Calculated properties

Within r²SCAN+U fit to orders, mean field, RbCo2F6 (F-43m) (transition: Curie) is found to have a T$_C$^MFA (total-energy mapping) of 395 K.
Within r2SCAN, KMg2InS4 (I-42m) is found to have a total magnetic moment per atom of 0.00 μB/atom.
Within r2SCAN, pyrochlore Lu$_2$Tc$_2$O$_7$ is found to have a maximum atomic magnetic moment μ$_{max}$ of 1.69 μB, a saturation magnetic polarisation J$_s$ of 0.00 T and a magnetic energy difference ΔE = E$_{other}$ − E$_{FM}$ (lowest-energy other order) of -42 meV per magnetic atom.
Within PBE, CsLiF$_2$ (Fd$\bar{3}$m, #227) is found to have a total magnetic moment per atom of 0.00 μB/atom.
LiMg2NCl2 (P-3m1) was studied in r2SCAN, where its shear modulus G equals 42.3 GPa and its Young's modulus equals 106 GPa.
La$_2$MgSb$_4$ (Pccm, #49) was studied in r2SCAN, where its volume per atom equals 31.0 Å³/atom.
Experiment gives MoO3 (orthorhombic alpha-MoO3, Pnma) a band gap of 3.2 eV. MoO3 (Ima2) was studied in r²SCAN+U, where its calculated band-gap energy equals 0.48 eV.
Within r²SCAN+rVV10, AgCd2InSe4 (I-42m) is found to have a volume per atom of 28.0 Å³/atom.
Within r²SCAN+rVV10, LiBePS$_4$ (I$\bar{4}$, #82) is found to have a calculated band-gap energy of 3.04 eV.
Within PBEsol+DMFT at 600 K with a fixed double counting, Ti5O8 (F-43m) (double counting: fixed, kelvin: 600) is found to have a smaller of the magnetic-ion shares of the valence and conduction band edge states in DMFT, taken as 0 when no gap exists or a wide band sets it of 0.0 %.
LiMn$_2$As$_2$ (I4/mmm, #139) was studied in r2SCAN, where its density equals 4.73 g cm⁻³, its atomisation energy per atom equals 3.24 eV/atom and its electronic density of states at the Fermi level N(E$_F$) equals 0.16 per eV per atom.
ScNp$_2$O$_6$ (Immm, #71) was studied in r2SCAN, where its total magnetic moment per atom equals 0.56 μB/atom.
Ba2PtAlSi2 (P-6m2) was studied in r2SCAN, where its density equals 5.72 g cm⁻³, its decomposition energy (negative if stable) equals 94 meV/atom and its electronic density of states at the Fermi level N(E$_F$) equals 0.35 per eV per atom.
TlBiSnS$_4$ (Pmma, #51) was studied in HSE06, where its calculated smallest direct band-gap energy E$_g$,dir equals 1.60 eV.
In experiments on AgO (P21/c), the band gap is 1.1 eV (upper end of a quoted experimental range). Within DD-r²SCANH with spin-orbit coupling, AgO (P21/c) is found to have a calculated band-gap energy of 0.42 eV.
Ba$_3$CuMnSbO$_9$ (Cmc2$_1$, #36) was studied in r2SCAN, where its total magnetic moment per atom equals 0.00 μB/atom.